trigonal Te, +0.5% uniaxial strain along [1-100]
functional: r2SCAN+D4
mean atomic volume: 34.7 Å³ per atom
measured: unstrained Te (P3221): volume = 33.77 Å³/atom (diffraction)

Sr2NI [R-3m]
functional: DFT-PBEsol
crystal density: 5.016 g/cm^3
mean NN distance: 2.833 angstrom
a: 3.964 angstrom
c lattice constant: 23.07 angstrom
average Sr-site bond length (3 nearest neighbors): 2.639 angstrom
measured: a = 4.005, c = 23.055 Å (150 K, diffraction)

K2AuGaI6 [P4/mmm], on the lattice of K2AuInI6
functional: DFT-PBE
remark: doubtful
density of states N(E) averaged over approximately EF ± 0.2 eV: 0.135 states/eV per atom

Cd4S3Te [P3m1]
functional: DFT-PBEsol
mean atomic volume: 27.0 Å³ per atom

LiPO3 [R3m]
functional: rev-vdW-DF2
crystal density: 1.829 g/cm^3
mean NN distance: 1.562 angstrom
a: 5.623 angstrom
c lattice constant: 8.543 angstrom
average Li-site bond length (3 nearest neighbors): 1.870 angstrom
measured: LiPO3 (monoclinic, P2/c): density = 2.461 g/cm³

B3AlAs2Bi2 [Cm]
functional: DFT (LDA)
remark: doubtful: it includes the strain energy of another functional's geometry
formation energy: 0.46 eV/atom

La2MoSbSe2 [P-4m2]
functional: optB88-vdW
density of states N(E) averaged over approximately EF ± 0.2 eV: 0.806 states/eV per atom

2H-AlP, -2% uniaxial strain along [1-100]
functional: BLYP
strain-induced change in total energy: 3.410 meV atom⁻¹
uniaxial normal stress (compression negative): -2.476 GPa

VTa2MoSi8 [P4/mmm]
functional: DFT-PBE
density of states N(E) averaged over approximately EF ± 0.4 eV: 0.297 states/eV per atom

CoCuAl2 [Cmmm]
functional: EAM (force field)
mean atomic volume: 16.5 Å³ per atom

SnPtS2Se2 [P3m1], +2.4% uniaxial strain along [1-100], other dimensions held
functional: MACE-MPA-0+D3(BJ) (machine-learned potential)
strain-induced change in total energy: 5.222 meV atom⁻¹
uniaxial normal stress (compression negative): 3.099 GPa

IrNi5Cu2Al8 [Cmmm]
functional: PET-OMat-S (machine-learned potential)
mean atomic volume: 12.6 Å³ per atom